DFT results

Calculations on the aqueous oxidation of the Si-Si bond of SiH(OSiH3)(SiH3)-SiH3 (a cluster model of silicon's native oxide) by peracetic acid (3 further explicit waters, etchant at 1 mol/L, multistep oxidation) with LC-ωPBE-D3(BJ)/SMD//B3LYP-D4 (remark: this method missed its lab check) yield a Gibbs energy barrier at 25 °C (largest rise from the reactants or any minimum reached first) of 105.0 kJ/mol and a log10 of the Eyring rate per bond in s⁻¹ (25 °C, 1 mol/L of etchant) of -5.6. With r2SCAN+rVV10, we obtain for wz-AlN with In on 16.7% of all cation sites, added plane by plane to adjacent (0001) layers (stress-free, Al40In8N48 cell, uniform polarization reversal through the layered hexagonal structure) (remark: not checked against measurements) a switching barrier of 323.3 meV per formula unit, an energy of the reversed state relative to the start, with the dopants left in place of 0.1 meV per formula unit and a spontaneous polarization (half the charge switched along c) of 132.7 μC/cm². With HSE06 on r2SCAN+rVV10 geometries, we obtain for gadolinium-doped wurtzite Al₀.₆₇Sc₀.₃₃N (8.33% of cation sites) (stress-free, one quasi-random Al28Sc16Gd4N48 cell, uniform polarization reversal through the layered hexagonal structure) (remark: 4f levels left out) a calculated band gap (at the transition state) of 2.3 eV. With r²SCAN, we obtain for the Si-F pair (Si on Al's site and F off-centre on a vacant Al site) in Al (space group Fm-3m) (108-site supercell, 3.34 Å apart, on lattice sites 4.88 Å apart, sharing 2 host neighbours, F beside 3 Al) (remark: this method missed its lab check on indium's pairs in Cu and Ag; may include binding to the vacancy beside F) a binding energy (positive if they attract) of 0.005 eV. Calculations on a surface O atom (bonded to 2 Al; 2.2 Å below the adsorbate-free surface's top heavy atom) beside reacted CF2 (turned into CH2F2O (with H2O from the slab, with no bond to the surface)) on amorphous Al2O3 with 7.2 OH per nm² (coverage 0.90 per nm²) with PBEsol ΔSCF on r2SCAN+rVV10 geometries (remark: its lab check passed, but had no case like this; one small patch, and a learned potential made the glass; the surface is metastable, as it has a lower form; other products may be lower) yield a core-level O 1s binding energy (from the vacuum level of the adsorbate-free surface, calibrated to one measured line) of 535.61 eV and a core-level O 1s binding-energy shift (relative to the substrate's own line) of -0.43 eV. Calculations on a full inhibitor layer of aniline (bound by aniline → C6H6N* + H*, opening a bond of the surface) on dried a-SiO₂ with strained, exposed Si sites and 1.4 free OH/nm² (1.45 nm² cell, 1.4 molecules per nm²) with r2SCAN+rVV10 (remark: one more molecule would fit; one patch of a glass that a learned potential made; sensitive to the site; the slab has a lower form) yield a highest occupied level of the slab (relative to vacuum) of -5.55 eV and a lowest unoccupied level of the slab (relative to vacuum) of -1.51 eV. Calculations on an O₂_i molecule in a-In-Ga-Zn-O at an In:Ga:Zn atomic ratio of 1:1:2 (at a site beside a void where it rests at charge 0 as a triplet O2 molecule, with O bonded to no metal, and O bonded to no metal) with HSE06 (remark: a learned potential made the glass; not checked against measurements, and a related check on crystals missed; one site in one model) yield an effective correlation energy U of 0.02 eV. With optB88-vdW//rev-vdW-DF2, we obtain for the reaction MoO2(NH3)Br* → MoO2(NH2)Br* + H* on Mo/N-terminated β-Mo2N(001) (remark: the same calculation in rev-vdW-DF2 missed its lab check) an activation barrier from the adsorbed reactant of 0.57 eV. With HSE06, we obtain for Cd at a substitutional site in cubic diamond (C) (in its lowest form at each charge) a relaxation volume (charge 0) of 14.9 Å³, a slope of the formation energy with tensile biaxial strain in the (001) plane (charge 0) of -770 meV/%, a slope of the formation energy with tensile strain under uniaxial stress along [110] (charge 0, minimum over orientations) of -426 meV/% and a slope of the formation energy with tensile strain under uniaxial stress along [110] (charge 0, maximum over orientations) of -337 meV/%. Calculations on Ca2In (space group Pnma) (r2SCAN structure, axes b < a < c) with HSE06 + Boltzmann transport with a constant mean free path (remark: the same calculation in r2SCAN missed its lab check) yield an ordinary weak-field Hall coefficient at 295 K (negative if electron-like) (field along a) of -5.82 ×10⁻¹⁰ m³/C, an ordinary weak-field Hall coefficient at 295 K (negative if electron-like) (field along b) of -0.442 ×10⁻¹⁰ m³/C, an ordinary weak-field Hall coefficient at 295 K (negative if electron-like) (field along c) of -2.94 ×10⁻¹⁰ m³/C and an ordinary weak-field Hall coefficient at 295 K (negative if electron-like) (averaged over directions) of -3.07 ×10⁻¹⁰ m³/C. Calculations on Sc₂RuIn intermetallic (space group P4/mmm, tetragonal) with PBEsol yield a lattice constant a of 3.259 Å and a lattice constant c of 7.0867 Å. Experiment gives Sc2RuIn (P4/mmm) a = 3.303, c = 7.052 Å (293 K, diffraction). With ωB97M-V/SMD//B3LYP-D4, we obtain for the third transition state in the aqueous cleavage of the Si-Si bond of SiF3-Si(SiH3)3 (a cluster model of silicon) by OH⁻ (3 further explicit waters, etchant at 1 mol/L, associative path; at this point: H transfer) an intrinsic atomic orbital charge on the central Si of 2.10 e and an intrinsic atomic orbital charge on the leaving Si of -0.53 e. With r2SCAN + Landauer transport, we obtain for the hcp Ru(0001) / 4 atomic planes of bcc Ta(110) / fcc Rh(111) junction (listed from the bottom up, matched at 11:9:11 surface cells, strained by up to 0.3%, each crystal's close-packed rows turned from the last one's by 5° then 5°) (remark: this method missed its lab check on sharp joins of pure metals; an idealized interface; it has moments that may be an artifact) a specific resistance of 1.68 fΩ m², a mean electron reflection probability (incident from the lower Ru) of 73.2 %, a mean electron reflection probability (incident from the upper Rh) of 79.3 % and a Landauer conductance per area of 0.4544 ×10¹⁵ S/m². With LAK on r2SCAN geometries, we obtain for a Ga atom (bonded to 5 O; 3.84 Å from the defect) at an O vacancy holding two H (charge +2; as one H on metal and a hydroxyl; the missing O was bonded to 2 Ga and 2 Zn; nearest metals Ga at 1.8 Å, Zn at 2.2 Å, Ga at 2.3 Å, Zn at 2.5 Å and Ga at 3.2 Å) in amorphous oxide of Ga and Zn in the atomic ratio 5:1 (remark: such values missed their lab check; a learned potential made the glass) a quadrupole coupling C_Q of ⁷¹Ga of -24.6 MHz. Calculations on the gas-phase DEA pathway from CrO₂(OH)₂ to the fragment anion OH⁻ and its neutral counterpart CrO₂(OH) with ωB97M-V//ωB97X-D3(BJ) (remark: not checked against measurements; unsure, as CCSD(T) disagrees; the double hybrid and the other functionals disagree) yield a thermochemical threshold energy at 0 K of 1.48 eV. Calculations on a Zn atom (bonded to 4 O; 3.59 Å from the defect) at an O vacancy (charge 0; the missing O was bonded to 3 In and 1 Zn; nearest metals Zn at 1.7 Å, In at 2.1 Å, In at 2.1 Å, In at 2.6 Å and In at 3.5 Å) in amorphous In-Ga-Zn oxide (In:Ga:Zn = 2:1:1) with LAK on r2SCAN geometries (remark: such values missed their lab check; a learned potential made the glass) yield a quadrupole coupling C_Q of ⁶⁷Zn of 25.9 MHz.